According to PBEsol, the (110) facet of B2 ScCd [Pm-3m, #221] (film 12.3 angstroms in thickness) has a work function φ of 3.94 eV.
At the AM05 level, the (11-20) facet of CoCu [R-3m, #166] (film 8.6 angstroms in thickness) shows a work function φ of 4.26 eV.
According to r²SCAN, the (001) facet of CaAg [Cmcm, #63] (film 4.6 angstroms in thickness) has a work function φ of 3.08 eV.
At the LDA level, a sheet of C [R-3m] (3 layers) (remark: doubtful) shows a work function φ of 4.51 eV. In the lab, C (graphene) shows a work function of 4.79 eV (quasi-free-standing monolayer on SiC, hydrogen-intercalated).
At the r2SCAN+rVV10 level, the (110) surface of Fe [Fm-3m] (10.8 Å film) (remark: doubtful) shows a work function φ of 4.55 eV. Measurements on Fe (phase not stated) find a work function of 4.5 eV (single crystal, (110) face, stepped surface).
At the LDA level, the (11-20) facet of SnGe [P63/mmc, #194] (film 9.7 angstroms in thickness) shows a work function φ of 4.58 eV.
According to PBE, the (0001) surface of alpha-Ti [P63/mmc] (4.6 Å film) has a work function φ of 4.25 eV. In experiments on it, the work function is 4.45 eV ((0001) face).
According to PBE+D3(BJ), a sheet of AlVSe4 [P2/m] (1 layer) has a work function φ of 5.53 eV.
At the PBEsol level, the (100) facet of HfIrSi2 [Pmn21, #31] (film 8.1 angstroms in thickness) shows a work function φ of 4.56 eV.
According to PBEsol, the (010) facet of Zr2NbN3 [Immm, #71] (film 6.8 angstroms in thickness) has a work function φ of 2.71 eV.
At the LDA level, the (001) facet of Th2S3-type Ti2O3 (film 8.1 angstroms in thickness) shows a work function φ of 3.79 eV. When Ti2O3 (R-3c) is measured, the work function is 3.9 eV (single crystal, (10-12) face, UHV cleaved).
At the PBEsol level, the (100) facet of Ag2CuSn [Pmn21, #31] (film 4.6 angstroms in thickness) shows a work function φ of 4.53 eV.
At the PBE level, a slab cut parallel to the (10-10) plane of BP (thickness of about 8 Å, with substitution of the outermost B by Al) shows a work function φ of 4.12 eV.
According to PBE, the (11-20) surface of Ni2Cu [P-3m1] (5.0 Å film) has a work function φ of 4.40 eV.
According to PBEsol, the (10-10) facet of C14 TaCo2 [P63/mmc, #194] (film 8.1 angstroms in thickness) has a work function φ of 4.39 eV.
According to r²SCAN, a sheet of NbWTe4 [Cm] (1 layer) has a work function φ of 5.04 eV.
At the PBEsol level, the (010) facet of Ti2CN [Pmmn, #59] (film 8.5 angstroms in thickness) shows a work function φ of 3.55 eV.
According to BLYP, the (11-20) surface of α-Zr [P63/mmc] (8.0 Å film) has a work function φ of 2.78 eV. Experiment gives Zr (P63/mmc) a work function of 4.05 eV (photoelectric measurement).
At the PBE level, a slab cut parallel to the (10-10) plane of Ru (thickness of about 9 Å, with substitution of the outermost Ru by Mo) shows a work function φ of 4.20 eV.
At the PBE level, a slab cut parallel to the (0001) plane of NbSi2 (film thickness ~9 Å) shows a work function φ of 3.98 eV.
At the PBEsol level, the (110) surface of CsCl-type RuSi [Pm-3m] (10.3 Å film) shows a work function φ of 5.00 eV.
According to LDA, As substituting for O in a sheet of SnO (6.25% As) has a work function φ of 4.89 eV.
At the PBE level, the (11-20) facet of CrSi [P63/mmc, #194] (film 4.2 angstroms in thickness) shows a work function φ of 4.85 eV. In experiments on CrSi (P213), the work function is 3.47 eV (298 K).
According to PBEsol, a slab cut parallel to the (110) plane of Ac (thickness of about 10 Å, with substitution of the outermost Ac by Pb) has a work function φ of 4.23 eV.
According to BLYP, the (100) facet of ScTaAl2 [Pmn21, #31] (film 5.7 angstroms in thickness) has a work function φ of 3.15 eV.
At the HSE06 level, the (100) facet of Hf2PbSi [Pmn21, #31] (film 4.0 angstroms in thickness) shows a work function φ of 4.31 eV.
According to PBEsol, a slab cut parallel to the (010) plane of IrPt (thickness of about 8 Å, with substitution of the outermost Ir by Ag) has a work function φ of 5.01 eV.
According to PBE, the (11-20) facet of NiAs-type CrSb (film 6.0 angstroms in thickness) has a work function φ of 4.45 eV.
At the r²SCAN level, the (110) facet of TiMoN [I41md, #109] (film 4.4 angstroms in thickness) shows a work function φ of 3.60 eV.
At the PBE+D3(BJ) level, Hg substituting for Ga in a sheet of GaSe (under -1% of biaxial strain in its plane, 25% Hg) (remark: doubtful) shows a work function φ of 5.92 eV.
At the r²SCAN level, the (100) surface of LaCu2Si2 [I4/mmm] (6.2 Å film) shows a work function φ of 3.88 eV.
At the WC level, the (001) facet of Pt3Pd2 [C2/m, #12] (film 4.4 angstroms in thickness) shows a work function φ of 4.98 eV.